{"compound": "ZrTaCSi", "space_group": "No. 160", "method": "PET-OMAD-S (machine-learned potential)", "volume [Å³ per atom]": 14.7}
{"compound": "beta-silicon nitride", "system": "biaxial ε∥ = -0.75%, (0001) plane", "method": "PET-MAD-S 1.6 (machine-learned potential)", "volume [Å³ per atom]": 10.3, "observed": "unstrained Si3N4 (P63/m): volume = 10.39 Å³/atom (150 K, diffraction)"}
{"compound": "inverse trirutile Mn2TeO6", "space_group": "No. 136", "system": "-1% uniaxial deformation along [110]", "method": "MACE-MPA-0 (machine-learned potential)", "volume [Å³ per atom]": 11.5}
{"compound": "GeSi5N8", "space_group": "No. 82", "system": "biaxial ε∥ = +2%, (001) plane", "method": "MACE-MPA-0 (machine-learned potential)", "volume [Å³ per atom]": 10.2}